DFT results

Task: estimate the vdW-DF result for a 2D sheet of monoclinic Mo2SSe3 in P2_1/m (1-layer) (remark: doubtful).
Answer: VBM depth below vacuum 5.46 eV

In experiments on WS2 (R3m), the ionisation energy is 5.74 eV (film, 1 layer).
Q: What does r2SCAN+rVV10 give for a 2D sheet of 3R-tungsten disulfide (1-layer)?
A: The VBM depth below vacuum is 5.89 eV.

Q: What does DFT (PBEsol) give for anatase-type zirconia (001) in I4_1/amd (5.4 Å slab)?
A: The VBM depth below vacuum is 5.94 eV.

Task: estimate the PBE+D3(BJ) result for the (11-20) surface of GaAlPSb in P3m1 (8.2 Å film).
Answer: VBM depth below vacuum 5.05 eV

Task: estimate the PBE0@PBE result for the (11-20) surface of YAlO3 in R-3c (10.5 Å film).
Answer: VBM depth below vacuum 8.19 eV

Task: estimate the PBE+D3(BJ) result for a 2D sheet of trigonal Ga2SeS in P3m1 (1-layer) (remark: doubtful).
Answer: VBM depth below vacuum 6.21 eV

Q: What does DFT-LDA give for a 2D sheet of brucite-type H2MnO2 (3-layer stack) (remark: not the ground state)?
A: The VBM depth below vacuum is 1.97 eV.

Task: estimate the r2SCAN+rVV10 result for a 2D sheet of monoclinic BiSbSeTe2 in P2_1/m (3-layer stack).
Answer: VBM depth below vacuum 5.05 eV

Q: What does DFT (PBE) give for the (010) surface of GaAl2P2As in Imm2 (11.8 Å film)?
A: The VBM depth below vacuum is 5.31 eV.

Q: What does HSE06@PBE give for the (010) surface of monoclinic NaOH in P21/m (11.8 Å film)?
A: The VBM depth below vacuum is 5.58 eV.

Task: estimate the DFT (PBE) result for orthorhombic Ti2N2O (010) in Cmc2_1 (6.1 Å slab).
Answer: VBM depth below vacuum 4.82 eV

Q: What does LAK give for zinc-blende SiGe (110) (H-passivated thin film, t = 9.8 Å)?
A: The VBM depth below vacuum is 4.77 eV.

Experimentally, GaAs (F-43m) has an ionisation energy of 5.47 eV (vacuum-cleaved surface).
Task: estimate the HSE06 hybrid DFT result for wurtzite gallium arsenide (11-20) in P6_3mc (4.0 Å slab).
Answer: VBM depth below vacuum 5.92 eV

Task: estimate the revPBE result for rhombohedral rhodium(III) oxide (0001) in R-3c (9.4 Å slab).
Answer: VBM depth below vacuum 4.82 eV

Task: estimate the DFT-LDA result for trigonal CdZnSe2 (11-20) in P3m1 (8.3 Å slab).
Answer: VBM depth below vacuum 5.87 eV

Q: What does DFT (PBE) give for trigonal InAlN2 (11-20) in P3m1 (9.9 Å slab)?
A: The VBM depth below vacuum is 5.29 eV.